First-principles data

compound & space group & lab value & theory & result \\
\hline
GaCrSnO$_6$ & P4$_2$nm & - & HSE06 hybrid DFT & calculated minimum vertical gap between the valence and conduction bands 1.34 eV \\
BiCuP$_2$Se$_6$ & R-3 & BiCuP2Se6 (P-31c): band gap = 1.2 eV (powder, 295 K, diffuse reflectance) & HSE06 hybrid DFT & calculated minimum vertical gap between the valence and conduction bands 2.01 eV; calculated band gap in the presence of spin-orbit coupling 1.44 eV; calculated direct gap E$_g$,dir with spin-orbit coupling included 1.63 eV \\
RbK2CmV2O8 & P-3m1 & - & HSE06 hybrid DFT & calculated minimum vertical gap between the valence and conduction bands 4.73 eV; calculated band gap in the presence of spin-orbit coupling 4.03 eV \\
RbCeScSe5 & Cmcm & - & HSE06 hybrid DFT & calculated minimum vertical gap between the valence and conduction bands 1.43 eV; calculated band gap in the presence of spin-orbit coupling 1.14 eV; calculated direct gap E$_g$,dir with spin-orbit coupling included 1.28 eV \\